Calculated properties

BaScGeF (space group P4/nmm) by hybrid DFT (HSE06) (remark: without LO-TO splitting) → highest phonon wavenumber at q = 0 (without LO–TO splitting) 254 cm^-1
LuRu3B2 (space group P6/mmm) by DFT (PBEsol) → V/N 12.7 Å^3/atom; vs measured: volume = 12.88 Å³/atom (diffraction)